monoclinic Hf2GeO6 [P21/c] by PBE => net moment 0.0 μB per atom
orthorhombic Nb2FeCoB2 [Pmc21] by r²SCAN => net moment 0.5 μB per atom
hexagonal ScCo3B2 [P6/mmm], without spin polarization by r²SCAN => energy of formation -0.4 eV per atom
rhombohedral La2CdAl3 [R-3m] by PBEsol => density 5.80 g/cm³, states at Fermi level 0.52 per eV per atom
tetragonal Cs3SnF5 [I4cm] by r²SCAN => net moment 0.0 μB per atom
monoclinic CsAlO2 [P2/m] by r²SCAN => density 4.53 g/cm³
cubic Ca3AuN [Pm-3m] by r²SCAN+rVV10 => volume 22 Å³ per atom [experiment: volume = 22.42 Å³/atom (diffraction)]
monoclinic U4Si3 [C2/m] by r²SCAN => net moment 0.0 μB per atom
orthorhombic FeNiP [Pnma], double counting: fixed, kelvin: 600 by PBEsol+DMFT at 600 K with a fixed double counting, paramagnetic => paramagnet's gap by DMFT 0.0 eV, mass enhancement by DMFT 2.6, electronic heat capacity coefficient γ by DMFT, per formula unit 32.3 mJ/(mol K²), paramagnet's largest lasting local moment along one axis by DMFT 1.1 μB, largest instantaneous local moment along one axis by DMFT 2.00 μB
monoclinic GeIBr2 [C2/m] by rev-vdW-DF2 => net moment 0.0 μB per atom
rhombohedral MnCo3 [R-3m] by r²SCAN => largest atomic moment 3.37 μB, magnetisation 2.29 T, size of the spin polarisation at Fermi level 47 %, lead of parallel spins over the best other order 238.8 meV per magnetic atom [experiment: Co0.75Mn0.25 (alloy, Fm-3m): ordered moment = 0.6 μB (for Co, average moment), saturation moment per atom = 0.5 μB (magnetisation)]
cubic CoNiBe2 [F-43m] by r²SCAN => energy of formation -0.1 eV per atom
monoclinic NaB3O5 [P21], without spin polarization by r²SCAN+rVV10 => energy of formation -2.6 eV per atom [experiment: Na2B6O10 (phase not stated): formation enthalpy = -1101.4 kcal/mol (298 K)]
tetragonal LaBiV2O8 [I-4m2] by r²SCAN+rVV10 => net moment 0.0 μB per atom
layered perovskite Rb2NiF4 by r²SCAN+rVV10 => volume 16 Å³ per atom
orthorhombic Mg3ScBN4 [Cmcm] by r²SCAN => net moment 0.0 μB per atom
hexagonal Be2TiN2 [P63/mmc] by PBE => energy of formation -1.1 eV per atom
tetragonal Ag2FeCl4 [I-42m] by r²SCAN+U+rVV10 => volume 25 Å³ per atom
Tl2AgCuF6 [Fm-3m] by r²SCAN => net moment 0.0 μB per atom
monoclinic KInSn2S6 [C2/m] by r²SCAN+rVV10 => energy above competing phases 0 meV/atom
ZnAl2Se4 [Fd-3m] by PBE => volume 22 Å³ per atom [experiment: ZnAl2Se4 (I-4): volume = 23.58 Å³/atom (diffraction)]
rhombohedral EuMo6S8 [R-3] by r²SCAN => energy of formation -1.1 eV per atom
CsAl(OH)4 [P4/n] by PBE => calculated band gap 4.4 eV
cubic U4Ru7Si6 [Im-3m] by PBE => energy of formation -0.6 eV per atom
cubic Co2P [Fm-3m] by r²SCAN+rVV10 => calculated band gap 0.0 eV
triclinic Rb3PbSc2O4 [P1] by r²SCAN+rVV10 => density 3.99 g/cm³, energy above competing phases 98 meV/atom, cohesive energy 4.92 eV/atom
hexagonal Li7N2Br [P-6m2] by r²SCAN+rVV10 => volume 12 Å³ per atom
post-perovskite NaZnF3 by HSE06 => volume 12 Å³ per atom [experiment: NaZnF3 (Pnma): volume = 11.72 Å³/atom (293 K, diffraction)]
MnSn2F6 [P21/c], transition: Néel by r²SCAN+U fit to orders => Curie-Weiss temperature by the fit to orders -2 K
Ni9Zn7B4 [Pm] by r²SCAN => energy of formation -0.2 eV per atom
orthorhombic BaF2 by the Bethe-Salpeter equation (on r²SCAN's bands) => binding energy of the lowest singlet exciton by the Bethe-Salpeter equation 1.271 eV, separation of the lowest singlet from the first that isn't dark 13 meV, height of the lowest singlet exciton above the lowest triplet 209.9 meV
monoclinic La2BrCl2 [C2/m] by DD-r²SCANH with spin-orbit coupling => calculated band gap 1.0 eV